Simulation summary

DFT-HSE06 gives Ba<sub>3</sub>In<sub>2</sub>WO<sub>9</sub> [P-3m1, no. 164] a V/N of 14 Å³/atom.
r2SCAN+D4 gives germanium(II) selenide [Pnma, no. 62] a V/N of 24 Å³/atom.
r2SCAN+rVV10 predicts that Cu<sub>3</sub>Te<sub>2</sub>Se [Pmmn, no. 59] has a V/N of 21 Å³/atom.
DFT-r2SCAN gives sodium iodate [R3c, no. 161] a V/N of 16 Å³/atom. As measured, NaIO3 (Pna21) has a volume of 14.94 Å³/atom (diffraction).
DFT-r2SCAN predicts that YTh<sub>2</sub>C [P-3m1, no. 164] has a V/N of 28 Å³/atom.
r2SCAN+rVV10 gives RaTeI [P4bm, no. 100] a V/N of 42 Å³/atom.
DFT-r2SCAN predicts that BaZnGe [P63/mmc] has a V/N of 28 Å³/atom. Measurements on it find a volume of 27.68 Å³/atom (diffraction).
r2SCAN+D4 predicts that 1T-hafnium(IV) telluride [P-3m1, no. 164] has a V/N of 31 Å³/atom.
r2SCAN+rVV10 predicts that Cd2(BF4)As [I-42d] has a V/N of 20 Å³/atom.
r2SCAN+rVV10 gives YGeI [P-3m1, no. 164] a V/N of 29 Å³/atom.
r2SCAN+rVV10 gives NaAlSnSe<sub>4</sub> [I-4, no. 82] (treated as non-magnetic) a V/N of 30 Å³/atom.
r2SCAN+rVV10 predicts that half-Heusler MgCuSb [F-43m, no. 216] has a V/N of 20 Å³/atom. In the lab, it shows a volume of 19.55 Å³/atom (diffraction).
r2SCAN+rVV10 gives NaY<sub>2</sub>AgSe<sub>4</sub> [P2/m, no. 10] a V/N of 24 Å³/atom.
DFT-r2SCAN predicts that MgMn<sub>2</sub>Bi<sub>2</sub> [P-3m1, no. 164] has a V/N of 26 Å³/atom.
r2SCAN+rVV10 predicts that rock-salt terbium monoarsenide has a V/N of 25 Å³/atom. When TbAs (Fm-3m) is measured, the volume is 24.73 Å³/atom (diffraction).
DFT-HSE06 predicts that LiZn<sub>3</sub>AsSe<sub>2</sub> [Imm2, no. 44] has a V/N of 21 Å³/atom.
r2SCAN+rVV10 gives CsScH4 [P4/mmm] a V/N of 17 Å³/atom.
DFT-r2SCAN gives NiSi<sub>2</sub>P<sub>3</sub> [P1, no. 1] (treated as non-magnetic) a V/N of 17 Å³/atom.
DFT-PBEsol gives LaY [R-3m] a V/N of 33 Å³/atom.
r2SCAN+rVV10 gives tantalum(V) oxide [C2, no. 5] a V/N of 11 Å³/atom. As measured, Ta2O5 (Pmmm) has a volume of 12.73 Å³/atom (diffraction).
r2SCAN+rVV10 predicts that Hg<sub>2</sub>UO<sub>4</sub> [P2/m, no. 10] has a V/N of 17 Å³/atom.
DFT-PBE gives ThIrB [P2<sub>1</sub>/c, no. 14] a V/N of 18 Å³/atom.
r2SCAN+rVV10 predicts that Na<sub>2</sub>RuONCl<sub>5</sub> [Pmn2<sub>1</sub>, no. 31] has a V/N of 22 Å³/atom.
r2SCAN+rVV10 predicts that RuOsGe<sub>3</sub> [Pbcn, no. 60] has a V/N of 15 Å³/atom.
r2SCAN+U gives Li2Ni2TiO5 [P-1] a V/N of 9 Å³/atom.
DFT-r2SCAN gives lithium aluminum tetrafluoride [C222<sub>1</sub>, no. 20] a V/N of 11 Å³/atom.
r2SCAN+rVV10 gives SrPb<sub>2</sub>Cl<sub>6</sub> [P31m, no. 157] a V/N of 25 Å³/atom.
r2SCAN+rVV10 gives NaSnF [P4/mmm, no. 123] a V/N of 20 Å³/atom.
DFT-r2SCAN predicts that Ca2SnO4 [Pbam] has a V/N of 13 Å³/atom. Measurements on it find a volume of 13.02 Å³/atom (diffraction).
DFT-r2SCAN predicts that CaOsSi<sub>3</sub> [I4mm, no. 107] has a V/N of 17 Å³/atom.
r2SCAN+rVV10 gives Na<sub>2</sub>TiSe<sub>2</sub>S [C2/c, no. 15] a V/N of 24 Å³/atom.
r2SCAN+D4 predicts that antimonyl bromide [Pnma, no. 62] has a V/N of 25 Å³/atom.